Nb2CN (P3m1), (11-20) slab, 9.9 Å slab | vdW-DF-C09 | D(E) averaged from about 0.2 eV below to about 0.2 eV above EF 0.575 states/eV per atom
Sn9Se17Cl (R3m) | PBE+D3(BJ) | calculated energy separation between the highest filled and lowest empty states 0.000 eV
Hf2TiC3 (P-3m1), (10-10) slab, 8.3 Å slab | DFT (PBEsol) | mean nearest-neighbor separation 2.123 angstrom | separation of the film's two opposite outermost atomic planes 7.065 angstrom | shortest interatomic distance 2.024 angstrom
Al3NPAs (P3m1), Te substitutional on P, 1/4 substitution | DFT (r2SCAN) | substitution energy 1.78 eV
orthorhombic SrHfO3 (Pnma), (100) slab, 5.8 Å slab | DFT (PBEsol) | surface energy per unit area 1.24 J/m^2
WC-type NbN, -0.5% biaxial strain in the (0001) plane | PW91 | D(E) averaged from about 0.4 eV below to about 0.4 eV above EF 0.126 states/eV per atom
SnGe5 (P3m1) | MACE-MPA-0 (machine-learned potential) | average volume per atom 25.2 Å³/atom
NaAgH2F4 (C2/m), (010) surface, 7.0 Å film | HSEsol | E_vac − E_CBM 2.59 eV
IrCS4 (P2_1/c), (010) slab, 5.7 Å slab | DFT (PBEsol) | mean nearest-neighbor separation 1.856 angstrom | separation of the film's two opposite outermost atomic planes 4.611 angstrom | shortest interatomic distance 1.576 angstrom
LiBiF6 (R-3), Mo substitutional on Bi, 1/4 substitution | DFT (PBEsol) (remark: doubtful: the moment doesn't fit the electron count, so bands are partly filled on this k-mesh) | calculated maximum bandgap in the neighbourhood of the Fermi energy 2.161 eV | calculated energy separation between the highest filled and lowest empty states 0.000 eV
SnBiSbTe4 (R3m) | SevenNet-l3i5 (machine-learned potential) (remark: doubtful: it includes the strain energy of another functional's geometry) | formation enthalpy -0.22 eV atom⁻¹
Mg2ZnO3 (I4/mmm), (001) slab, 19.0 Å slab | DFT (r2SCAN) | ionisation energy 4.63 eV
MgTa2O6 (P42/mnm), (001) surface, 4.6 Å film | DFT (PBEsol) | mean nearest-neighbor separation 1.870 angstrom | separation of the film's two opposite outermost atomic planes 4.128 angstrom | shortest interatomic distance 1.815 angstrom
rock-salt NbC (Fm-3m), (110) surface, 12.6 Å film | PET-MAD-S 1.6 (machine-learned potential) | surface energy per unit area 3.25 J/m^2; vs lab value: NbC (Fm-3m): mean surface energy 2.35 J/m²
Cu2Ag2SO (Cmm2) | MACE-MPA-0 (machine-learned potential) | Debye temperature ΘD from the average sound velocity 108.3 K
Ni6AuCu2Sn3 (P-3m1), (10-10) slab, 10.9 Å slab | DFT (PBEsol) | D(E) averaged from about 0.2 eV below to about 0.2 eV above EF 0.624 states/eV per atom
EuGeN2 (P3m1) | DFT (PBEsol) | calculated bandgap 0.00 eV
Fe2Ni3 (C2/m) | DFT-LDA | formation enthalpy -0.01 eV atom⁻¹
SnGeSb2TeSe4 (Cm) | MACE-MPA-0 (machine-learned potential) | highest phonon frequency at q = 0 for the cell used in the calculation 177.3 1/cm
ordered YSc0.5In0.5N2 (I4/mmm), (100) slab, 9.5 Å slab | PBE0 | E_vac − E_CBM 2.32 eV
TiBr4 (C2/c), S substitutional on Br (1-fold site), with 4.17% sulfur | DFT-LDA | calculated maximum bandgap in the neighbourhood of the Fermi energy 1.029 eV | calculated energy separation between the highest filled and lowest empty states 0.310 eV
HfReS2Te2 (Imm2) | SevenNet-l3i5 (machine-learned potential) | average volume per atom 25.4 Å³/atom
ordered As2Se1.5S1.5, two-dimensional structure | DFT (PBEsol) (remark: doubtful) | E_vac − E_CBM 3.34 eV
InGaAl4N6 (Cm), neutral interstitial H, 36-atom supercell, elemental reference states | vdW-DF-C09 (remark: doubtful: it includes the strain energy of another functional's geometry) | formation enthalpy 2.27 eV
ordered Sn0.5Si0.25Ge0.25O2 (I-4) | HSE06@PBE | calculated bandgap 2.98 eV
ZrSnN2Cl2 (C2/m), two-dimensional structure, 1 monolayer | HSE06@PBE | calculated bandgap 2.62 eV
Hf2ZrSnO8 (Pmmm) | DFT (PBEsol) | directionally averaged hole effective mass (harmonic mean) 1.796 m_e | Voigt–Reuss–Hill shear modulus 98.56 GPa | Hill-averaged Young's modulus 256.4 GPa | highest phonon frequency at q = 0 for the cell used in the calculation 782.8 1/cm | energy of mixing ΔE_mix (reference states: HfSnO4 and HfZrO4, both in space group Pmmm) 2.200 meV atom⁻¹ | Hill-averaged Poisson ratio 0.300
3R-NbS2 (R3m), two-dimensional structure, 3 layers thick | DFT-LDA | D(E) averaged from about 0.2 eV below to about 0.2 eV above EF 0.905 states/eV per atom
Mg6TeSe5 (P31m) | MACE-MPA-0 (machine-learned potential) | Voigt–Reuss–Hill shear modulus 16.89 GPa | Hill-averaged Young's modulus 45.04 GPa | highest phonon frequency at q = 0 for the cell used in the calculation 265.5 1/cm | energy of mixing ΔE_mix (reference states: MgTe and MgSe, both in space group P63mc) 6.133 meV atom⁻¹ | Hill-averaged Poisson ratio 0.333 | polycrystalline longitudinal sound velocity 4.539 km/s
hcp Cd (P6_3/mmc), (10-10) slab, 7.6 Å slab | PBE+D3 | D(E) averaged from about 0.4 eV below to about 0.4 eV above EF 0.381 states/eV per atom
AuCd (P-6m2), (11-20) surface, 6.1 Å film | PBE+D3 (remark: doubtful) | D(E) averaged from about 0.2 eV below to about 0.2 eV above EF 0.311 states/eV per atom
CsCl-type FeCo | DFT (r2SCAN) | average volume per atom 11.4 Å³/atom; vs lab value: volume 11.66 Å³/atom (diffraction)